tungsten trisulfide (No. 130) / PW91 (remark: doubtful: it includes the strain energy of another functional's geometry) / E_f -0.3 eV atom⁻¹
hafnium tetrachloride (No. 13) / PBE+D3(BJ) / lowest Γ-point phonon frequency excluding acoustic modes (imaginary reported as negative) 38.82 cm^-1
BiLuSe₈Ta₂ (No. 8) / PBE / hole eff. mass (directional harmonic avg.) 0.885 m₀
FeNi (No. 12) / PBEsol / net spin moment 1.6 μ_B/atom [observed: Fe0.5Ni0.5 (alloy, Fm-3m): saturation moment per atom = 1.65 μB (magnetisation)]